Simulation summary

Formula & Symmetry & System & Functional & Remark & Result & measured \\
\hline
HfTaTi2N4 & No. 47 & - & MS1 & doubtful: it includes the strain energy of another functional's geometry & formation enthalpy -1.5 eV/atom & - \\
Ta2Al & No. 194 & - & vdW-DF3-opt2 & - & min. optical phonon freq. at Γ (imag. as negative) 23.21 cm^-1 & - \\
lithium oxide & No. 62 & +2.4% equibiaxial strain in (001), other strain components zero & PBE0 & - & calculated E_gap 7.8 eV & unstrained Li2O (Fm-3m): band gap = 8.0 eV \\
Ti6HfAl & No. 187 & +1% (0001) biaxial strain & PBEsol+DMFT & - & largest lasting magnetic moment of any d shell in the paramagnetic regime 0.186 Bohr magnetons; maximum equal-time d-shell moment 1.673 Bohr magnetons; mass enhancement m*/m 1.203 & - \\
Cs3RbBr4 & Cmmm & - & HSE06 & - & calculated E_gap 5.4 eV & - \\
KLaHf2O6 & No. 123 & - & SevenNet-0 (machine-learned potential) & - & volume per atom 14 Å³/atom & - \\
ordered Mg0.5Zn0.5Te & No. 26 & +2.4% equibiaxial strain in (100), other strain components zero & OFR2 & - & energy relative to the unstrained structure 10.52 meV atom⁻¹; average in-plane stress (σ_xx + σ_yy)/2 (tensile > 0) 2.319 GPa & - \\
Nb6Pt3CuNi2 & No. 12 & - & PBEsol & - & density of electronic states g(E) within roughly 0.4 eV on either side of the Fermi level 0.690 states/eV per atom & - \\
InGa3Al2As6 & No. 25 & - & PET-OMAD-S (machine-learned potential) & - & volume per atom 24 Å³/atom & - \\
ZnSiSb2 & I-42d & +0.5% biaxial strain in the (100) plane & HSE06 & - & min. optical phonon freq. at Γ (imag. as negative) 59.98 cm^-1 & - \\
MgSbAs & No. 33 & - & PET-OMat-S (machine-learned potential) & - & Hill-averaged shear modulus G_H 15.33 GPa; E_VRH 40.34 GPa; highest zone-center phonon frequency of the computed cell 284.6 cm^-1; alloy formation enthalpy from the Pna21 parent compounds MgSb2 and MgAs2 6.626 meV atom⁻¹; Poisson's ratio from the Hill-averaged bulk and shear moduli 0.316; polycrystalline longitudinal sound velocity 3.840 km/s & - \\
Ta3Si2 & P4/mbm & - & r2SCAN+D3(BJ) & - & density of electronic states g(E) within roughly 0.4 eV on either side of the Fermi level 0.480 states/eV per atom & - \\